Calculated properties

In experiments on Ca3AuN (Pm-3m), the volume is 22.42 Å³/atom (diffraction). At the GGA-PBEsol level, antiperovskite Ca3AuN shows a cell volume per atom of 21.7 Å3/atom.

At the GGA-PBEsol level, B1 Cd1 Mg2 N3 [P63/mmc] shows a cell volume per atom of 13.7 Å3/atom.

At the DFT-LDA level, Au2 In3 [P-3m1] shows a cell volume per atom of 22.0 Å3/atom.

At the MACE-MPA-0+D3(BJ) (machine-learned potential) level, ZnInAsTe [R3m] shows a cell volume per atom of 28.6 Å3/atom.

At the PET-OMat-S (machine-learned potential) level, Co1 Ir7 [Fm-3m] shows a cell volume per atom of 14.1 Å3/atom.

According to WC, cubic BaMoO3 (uniaxial [001] strain of +1%) has a cell volume per atom of 13.0 Å3/atom.

According to GGA-PBEsol, Mg1 S3 Se1 Zn3 [Amm2] (under biaxial strain of -3% in the (001) plane) has a cell volume per atom of 20.3 Å3/atom.

In the lab, BaTiO3 (R3m) shows a volume of 12.83 Å³/atom (diffraction). According to DFT-LDA, rhombohedral BaTiO3 has a cell volume per atom of 12.4 Å3/atom.

At the HSE06+D3(BJ) level, 1T-ZrTe2 [P-3m1] (uniaxial [11-20] strain of +1%) shows a cell volume per atom of 27.9 Å3/atom.

At the GGA-PBEsol level, Sr2Ca2AsS2Cl [Imm2] shows a cell volume per atom of 25.8 Å3/atom.

According to GGA-PBEsol, Sr4Sb3AsH4 [Cm] has a cell volume per atom of 24.1 Å3/atom.

In the lab, NaNO2 (Imm2) shows a volume of 13.83 Å³/atom (diffraction). According to HSE06 hybrid DFT, NaNO2 [Imm2] has a cell volume per atom of 13.5 Å3/atom.

At the r2SCAN meta-GGA level, Mn1 Nb1 Pt2 [P4/mmm] shows a cell volume per atom of 15.2 Å3/atom.

Measurements on unstrained V2O3 (R-3c) find a volume of 9.86 Å³/atom (diffraction). At the SevenNet-0 (machine-learned potential) level, corundum-type V2O3 (uniaxial [0001] strain of +2.4%) shows a cell volume per atom of 10.8 Å3/atom.

At the DFT-LDA level, Mo1 Sb1 Zn1 [I4mm] shows a cell volume per atom of 16.4 Å3/atom.

At the GGA-PBEsol level, Hg3STe2 [P63mc] shows a cell volume per atom of 31.4 Å3/atom.

According to PET-OMAD-S (machine-learned potential), C4 Mo1 Si2 V1 [P3m1] (at p = 4 GPa) has a cell volume per atom of 10.9 Å3/atom.

At the SevenNet-l3i5 (machine-learned potential) level, Al2 Ni1 Pt1 [P4/mmm] (uniaxial [001] strain of +0.8%) (remark: doubtful: it relaxed to a cell whose proportions differ from the given one's by over 8%) shows a cell volume per atom of 13.5 Å3/atom.

At the PET-OMAD-S (machine-learned potential) level, Au1 C2 Sn1 V4 [P-6m2] shows a cell volume per atom of 12.6 Å3/atom.

At the r2SCAN meta-GGA level, Pd3 Rh1 Zn4 [P4/mmm] shows a cell volume per atom of 13.7 Å3/atom.

At the r2SCAN meta-GGA level, Ca1 Cu1 La1 Zn1 [P3m1] shows a cell volume per atom of 26.2 Å3/atom.

According to SevenNet-l3i5 (machine-learned potential), Cl8 Pb3 Sn1 [Cm] has a cell volume per atom of 30.7 Å3/atom.

According to MS-B86bl, C1 Ge1 Si1 Sn1 [P3m1] (at p = 10 GPa) has a cell volume per atom of 17.1 Å3/atom.

According to PET-OMAD-S (machine-learned potential), Al1 Cu1 Mg2 Se4 [I-42m] has a cell volume per atom of 23.6 Å3/atom.